Q: What does HSE06@PBE give for T2-Al2C2Mg (P-3m1, no. 164) (uniaxially strained by -1% along [11-20])?
A: The calculated smallest direct gap is 3.860 eV.

Task: estimate the mBJ result for rhombohedral C2SiZr (R3m, no. 160) (uniaxially strained by +1.5% along [0001]).
Answer: calculated smallest direct gap 1.469 eV

Experiment gives unstrained SrCl2 (Fm-3m) a band gap of 7.5 eV.
Q: What does PBE0@PBE give for fluorite-type SrCl2 (Fm-3m) (+1% biaxial strain in the (110) plane)?
A: The calculated smallest direct gap is 7.610 eV.

Experiment gives C (Fd-3m) at ambient pressure a smallest direct gap of 7.3 eV (ultraviolet reflectance with Kramers-Kronig analysis).
Task: estimate the GW (G0W0 from LDA) result for cubic diamond (C) (P = 12 GPa).
Answer: calculated smallest direct gap 7.454 eV

Measurements on BrNa (NaCl structure, Fm-3m) at ambient pressure find a band gap of 7.5 eV (approximate value).
Q: What does HSE06@PBE give for rock-salt BrNa (Fm-3m, no. 225) (P = 6 GPa)?
A: The calculated smallest direct gap is 6.035 eV.

Measurements on Al0.5In0.5N (alloy, wurtzite, P63mc) find an optical gap of 2.56 eV (film, sputtered on sapphire, degenerate n-type 10^20-10^21 cm-3, Burstein-Moss shifted).
Q: What does GW (G0W0 from PBE) give for InAlN2 (P3m1) (+0.8% biaxial strain in the (0001) plane)?
A: The calculated smallest direct gap is 1.896 eV.

In experiments on BeTe (F-43m) at ambient pressure, the smallest direct gap is 4.1 eV (298 K).
Q: What does WC give for B3 BeTe (P = 1 GPa)?
A: The calculated smallest direct gap is 3.617 eV.

When unstrained MgO (rock salt, Fm-3m) is measured, the band gap is 7.7 eV.
Task: estimate the GW (G0W0 from PBEsol) result for wurtzite MgO (P63mc, no. 186) (lattice parameters set to ZnO values).
Answer: calculated smallest direct gap 5.964 eV

In the lab, ClCs (ClCs type, Pm-3m) at ambient pressure shows a band gap of 8.3 eV (mostly low-temperature values).
Task: estimate the GW (G0W0 from PBE) result for B2 ClCs (P = 6 GPa).
Answer: calculated smallest direct gap 7.265 eV

As measured, unstrained GaAs (F-43m) has a band gap of 1.43 eV (bulk).
Task: estimate the HSE06@PBE result for zinc-blende GaAs (F-43m) (+2.4% uniaxial strain along [110]).
Answer: calculated smallest direct gap 0.893 eV

In experiments on ClNa (Fm-3m), the band gap is 9.0 eV.
Task: estimate the GLLB-SC result for rock-salt ClNa (Fm-3m, no. 225).
Answer: calculated smallest direct gap 9.525 eV

Q: What does GW (G0W0 from PBE) give for hexagonal Li3P (P63/mmc, no. 194) (+1% (11-20) biaxial strain)?
A: The calculated smallest direct gap is 2.910 eV.

Q: What does RPBE give for MgCdS2 (P3m1) (+1.5% uniaxial strain along [0001])?
A: The calculated smallest direct gap is 2.014 eV.

Q: What does PBE0@PBE give for antifluorite Na2S (Fm-3m, no. 225) (-3% (110) biaxial strain)?
A: The calculated smallest direct gap is 4.285 eV.

Q: What does HSE06@PBE give for orthorhombic AlAsInP (Pmm2, no. 25)?
A: The calculated smallest direct gap is 1.828 eV.

Measurements on BeSe (F-43m) find a smallest direct gap of 5.5 eV (zincblende, direct gap at zone centre).
Q: What does GW (G0W0 from PBE) give for B3 BeSe?
A: The calculated smallest direct gap is 5.837 eV.